Calculated properties

| crystal | symmetry | method | volume per atom [A^3/atom] | experimental value |
|---|---|---|---|---|
| ZnCd5S2SeTe3 | Cm | HSE06 hybrid DFT | 29.7 | - |
| Au2Ag7Ga2 | C2/m | DFT (PBEsol) | 16.8 | - |
| CaZnPH | P6_3mc | r2SCAN+rVV10 | 16.4 | - |
| Cs2NpBr6 | Fm-3m | DFT (PBEsol) | 36.6 | - |
| BeZn3SeTe3 | Cm | PET-OMAD-S (machine-learned potential) | 25.1 | - |
| copper germanium selenide | Cc | SevenNet-0+D3(BJ) (machine-learned potential) | 21.3 | volume = 21.48 Å³/atom (293 K, diffraction) |
| B4Te3SeS4 | P1 | HSE06+D3 | 27.2 | - |
| Ag2SiTe3 | Cc | r2SCAN+D3(BJ)-ATM | 29.9 | - |
| Sc4TeSe | Cmcm | r2SCAN meta-GGA | 21.1 | - |
| RbCdBiBr2Cl4 | C2 | HSE06 hybrid DFT | 35.9 | - |
| lead selenide | Cmcm | GFN1-xTB (tight binding) | 26.2 | PbSe (Fm-3m): volume = 28.45 Å³/atom (120 K, diffraction) |
| CaCr2B6 | Immm | r2SCAN meta-GGA | 9.1 | - |